{"compound": "AuRhIn2", "space_group": "P4/mmm", "method": "PBEsol", "cell volume per atom [Å^3/atom]": 17.7}
{"compound": "MgTlF3", "space_group": "Pm-3m", "method": "N12", "mean clamped-ion dielectric constant": 2.992, "zero-frequency electronic refractive index (directional average)": 1.730, "birefringence n∥ − n⊥ relative to the optic axis": 0.000}
{"compound": "Ti2VNi", "space_group": "P4/mmm", "method": "vdW-DF-cx", "electronic density of states near the Fermi level (within about 0.2 eV) [states/eV per atom]": 1.114, "average band velocity magnitude at EF [10⁵ m/s]": 3.010}
{"compound": "KSrCO3F", "space_group": "P-6m2", "system": "(0001) in-plane biaxial strain of -3%", "method": "r2SCAN", "unit cell dimension a [angstrom]": 5.095, "c-axis lattice parameter [angstrom]": 4.769, "density ρ [g cm⁻³]": 3.187, "average nearest-neighbour interatomic distance [angstrom]": 1.833, "minimum first-shell distance around K [angstrom]": 2.900, "longest K–neighbour distance in the first coordination sphere [angstrom]": 2.941, "experiment": "unstrained KSrCO3F (P-6m2): a = 5.26, c = 4.696 Å (293 K, diffraction)"}
{"compound": "Mg2SeS", "space_group": "P-4m2", "system": "periodic 3/3 multilayer", "method": "LAK", "cell volume per atom [Å^3/atom]": 24.5}
{"compound": "TaNbCo4Al6", "space_group": "I4/mmm", "system": "ε_biax = +1% in the (100) plane, all other strains zero", "method": "PET-OMAD-S (machine-learned potential)", "remark": "without LO-TO splitting", "highest Γ-point phonon frequency [cm^-1]": 376}
{"compound": "InNi2Sn", "space_group": "P4/mmm", "method": "PET-OMat-S (machine-learned potential)", "heat of formation [eV atom⁻¹]": -0.06}
{"compound": "BeTe", "space_group": "F-43m", "system": "+1.5% biaxial strain in the (111) plane, other dimensions held", "method": "r2SCAN", "strain energy [meV per atom]": 4.702, "mean in-plane stress (negative in compression) [GPa]": 2.159}
{"compound": "CaGe4O9", "space_group": "C2", "system": "-1% biaxial strain in the (010) plane", "method": "r2SCAN", "strain energy [meV per atom]": 1.836, "mean in-plane stress (negative in compression) [GPa]": -2.432}
{"compound": "YInN2", "space_group": "P3m1", "method": "PET-OMat-S (machine-learned potential)", "isotropic shear modulus μ (Hill approximation) [GPa]": 37.72, "polycrystalline Young's modulus (Hill) [GPa]": 101.3, "elastic stiffness constant C11 [GPa]": 170.2, "elastic stiffness constant C12 [GPa]": 88.28, "elastic stiffness constant C13 [GPa]": 86.11, "elastic stiffness constant C33 [GPa]": 120.4}
{"compound": "PtSeO4", "space_group": "I-4", "method": "r2SCAN", "unit cell dimension a [angstrom]": 6.169, "c-axis lattice parameter [angstrom]": 4.258}
{"compound": "NiGe (nickel germanide)", "space_group": "P213", "method": "WC", "cell volume per atom [Å^3/atom]": 12.8, "experiment": "NiGe (Pnma): volume 13.40 Å³/atom (diffraction)"}
{"compound": "Al2NP", "space_group": "Pmc21", "method": "PET-OMAD-S (machine-learned potential)", "lowest optical-branch frequency at the BZ center (negative for an imaginary mode) [cm^-1]": 121.4, "mean κ_lat (T = 300 K) [W/(m·K)]": 46.55, "Tr(κL)/3 at room temperature with zero isotopic mass variance [W/(m·K)]": 46.56}
{"compound": "AgInCl4", "space_group": "I-4", "system": "P = 3 GPa", "method": "HSE06", "cell volume per atom [Å^3/atom]": 26.2}
{"compound": "MgS (magnesium sulfide)", "space_group": "P42/mnm", "system": "(110) in-plane biaxial strain of -1%", "method": "LDA", "calculated smallest valence-to-conduction band gap at the same k-point [eV]": 3.209}
{"compound": "Mo2CGe", "space_group": "R3m", "method": "LDA", "remark": "doubtful: it includes the strain energy of another functional's geometry", "heat of formation [eV atom⁻¹]": -0.12}
{"compound": "BeZn2SeTe2", "space_group": "P3m1", "method": "PBEsol", "remark": "without LO-TO splitting", "highest Γ-point phonon frequency [cm^-1]": 514}
{"compound": "La2GeTiO6", "space_group": "R-3", "method": "rSCAN", "remark": "doubtful: it includes the strain energy of another functional's geometry", "heat of formation [eV atom⁻¹]": -3.06}
{"compound": "YNiHgSn2", "space_group": "I-4m2", "method": "HSE06", "heat of formation [eV atom⁻¹]": -0.24}
{"compound": "CsRb3S2", "space_group": "P-4m2", "method": "HSE06", "calculated band-gap energy [eV]": 2.77}
{"compound": "TaRuNiCu", "space_group": "Pmmm", "method": "AM05", "heat of formation [eV atom⁻¹]": -0.21}
{"compound": "Li2Ga2Se3Te", "space_group": "C2", "system": "(010) in-plane biaxial strain of +2%", "method": "r2SCAN", "static dielectric constant": 8.6}
{"compound": "CsK4H5", "space_group": "C2/m", "method": "TASK", "calculated band-gap energy [eV]": 5.43}
{"compound": "In2Al2As3Sb", "space_group": "R3m", "system": "uniaxial strain ε = +2% along [1-100]", "method": "LAK", "calculated band-gap energy [eV]": 0.15}
{"compound": "Y3Fe2Mg", "space_group": "P4/mmm", "method": "LDA", "remark": "doubtful", "net spin moment [μB per atom]": 0.00}
{"compound": "B7NP6", "space_group": "I-4m2", "method": "PBEsol", "remark": "without LO-TO splitting", "highest Γ-point phonon frequency [cm^-1]": 860}
{"compound": "InGa3Te2Se2", "space_group": "R3m", "system": "(0001) in-plane biaxial strain of -1%", "method": "PBEsol+D3(BJ)", "remark": "doubtful: the gap is so narrow that the bands may be crossed or inverted", "calculated band-gap energy [eV]": 0.14}
{"compound": "Ti2MoPt", "space_group": "P4/mmm", "method": "HISS", "cell volume per atom [Å^3/atom]": 15.4}
{"compound": "Mg2Zn2SnGeO8", "space_group": "C2/m", "method": "SevenNet-l3i5 (machine-learned potential)", "lowest optical-branch frequency at the BZ center (negative for an imaginary mode) [cm^-1]": 117.8}
{"compound": "Rb2YBiTe4", "space_group": "P2/m", "method": "PET-OMat-S (machine-learned potential)", "lowest optical-branch frequency at the BZ center (negative for an imaginary mode) [cm^-1]": 35.38}
{"compound": "Sn7Ge3PbSi", "space_group": "P3m1", "system": "P = 3 GPa", "method": "r2SCAN", "electronic density of states near the Fermi level (within about 0.4 eV) [states/eV per atom]": 0.060}
{"compound": "BaSr2SnC", "space_group": "P4/mmm", "method": "LDA", "heat of formation [eV atom⁻¹]": -0.03}